DFT results

rhombohedral HgCdSSe [R3m, rhombohedral], Cu incorporated on the Cd sublattice, with 25% copper by PBE → lattice constant a 4.228 Å, lattice constant c 20.92 Å, mean distance from the doped site to its 4 nearest neighbours 2.402 Å, change in volume per atom -5.032 %
monoclinic Zr$_4$HfCN$_4$ [C2/m, monoclinic], neutral N-site vacancy (next to 3 Hf and 3 Zr), 30-atom host supercell by LDA → density of states within about 0.4 eV of the Fermi level 0.300 states/eV per atom
γ-GaSe [R3m], neutral Ga vacancy (site 2 of 2), under -1% of biaxial strain in the (0001) plane, 28-atom cell, Ga-rich by PET-OMat-S+D3(BJ) (machine-learned potential) → defect formation energy 2.04 eV
rhombohedral Tl$_2$ClBr [R-3m, rhombohedral], (11-20) surface, film thickness 4.5 Å by LDA (remark: doubtful: it includes the strain energy of another functional's geometry) → surface energy 0.18 J/m2
orthorhombic MgGeO$_2$ [Pnma, orthorhombic], (001) surface, film thickness 5.0 Å by SCAN (remark: doubtful: it includes the strain energy of another functional's geometry) → surface energy 0.51 J/m2
rhombohedral NiPd [R-3m, rhombohedral] by PBEsol → density of states within about 0.4 eV of the Fermi level 1.472 states/eV per atom, spin polarisation near the Fermi level -60.51 %, largest spin moment on one atom 0.803 μB
rhombohedral NbTaLi$_2$O$_6$ [R3, rhombohedral], Ti incorporated on the Ta sublattice, substituted fraction x = 1/4 by PBEsol → lattice constant a 5.124 Å, lattice constant c 13.78 Å, mean distance from the doped site to its 6 nearest neighbours 1.972 Å, change in volume per atom -0.460 %
wurtzite AlP [P63mc], (11-20) surface, 15.5 Å film by LDA → ionization energy 5.65 eV
rhombohedral AlScN$_2$ [R3m, rhombohedral], neutral Al self-interstitial, 28-atom supercell, referenced to the pure elements by r2SCAN → defect formation energy 3.18 eV
trigonal HfSSe [P3m1, trigonal], isolated sheet, number of layers: 4 by HSE06@PBE (remark: doubtful: the k-mesh, or the interpolation on it, may be too coarse) → ionization energy 6.10 eV
hexagonal In$_2$SeS [P6$_3$mc, hexagonal] by PBEsol+D3(BJ)+SOC (remark: doubtful: it includes the strain energy of another functional's geometry) → energy of formation -0.49 eV/atom
monoclinic SnPbRbCsCl$_6$ [P2/m, monoclinic] by PET-OMat-S (machine-learned potential) → energy of formation -1.65 eV/atom
monoclinic SnSSe [C2/m, monoclinic], isolated sheet, 1L by PBE+D3(BJ) (remark: doubtful) → mean electron mass 0.34 m_e
4H-stannic sulfide [P6$_3$mc, hexagonal], isolated sheet, 1L by LDA → ionization energy 6.92 eV; vs measured: SnS2 (P-3m1): ionisation energy = 6.54 eV
ilmenite NiTiO3 [R-3] by r2SCAN (remark: not the ground state; doubtful: it includes the strain energy of another functional's geometry) → energy of formation -2.47 eV/atom; vs measured: formation enthalpy = -1201 kJ/mol (298 K)
D022 titanium trialuminide, (100) surface, film thickness 3.8 Å by PET-OMat-S (machine-learned potential) → surface energy 1.64 J/m2
CeCu2SiGe [I4mm] by PBE → energy of formation -0.53 eV/atom
layered hexagonal aluminium nitride [P6$_3$/mmc, hexagonal], (0001) surface, film thickness 14.6 Å by PBE → ionization energy 5.20 eV; vs measured: AlN (P63mc): ionisation energy = 9.5 eV (air-exposed epitaxial film, unchanged after sputter and anneal, synchrotron ARUPS)
indium monophosphide (InP), (110) surface, film thickness 4.2 Å by HSE06@PBE → ionization energy 5.81 eV; vs measured: ionisation energy = 5.85 eV ((110) face, photoemission)
rhombohedral In$_2$Ga$_2$SbAsBi$_2$ [R3m, rhombohedral] by PET-OMAD-S (machine-learned potential) → elastic constant C44 16.71 GPa, highest zone-centre vibration of the computed cell 225.5 cm⁻¹, energy of mixing from InGaSbBi and InGaAsBi in the R3m structure 5.379 meV/atom
HfTi2Ta2NbN6 [Pmm2] by PBE → density 10.61 g/cm³, mean distance to the nearest neighbour 2.171 Å, lattice constant a 3.106 Å, lattice constant b 4.377 Å, lattice constant c 9.362 Å, mean distance from Nb to its 6 nearest neighbours 2.216 Å
trigonal Ga$_8$Te$_4$SeS$_3$ [P3m1, trigonal] by PET-OMat-S+D3(BJ) (machine-learned potential) → energy of formation -0.44 eV/atom
rhombohedral Li$_4$NI [R-3m, rhombohedral], neutral I-site vacancy, 24-atom supercell, referenced to the pure elements by LDA → defect formation energy 4.00 eV
MgGeAs2 [I-42d], (110) surface, 6.3 Å film by LDA → surface energy 0.77 J/m2